Calculated properties

crystal & functional & average volume per atom [A^3/atom] & experiment \\
\hline
zinc-blende HfN & PBEsol & 14.4 & HfN (Fm-3m): volume = 11.53 Å³/atom (diffraction) \\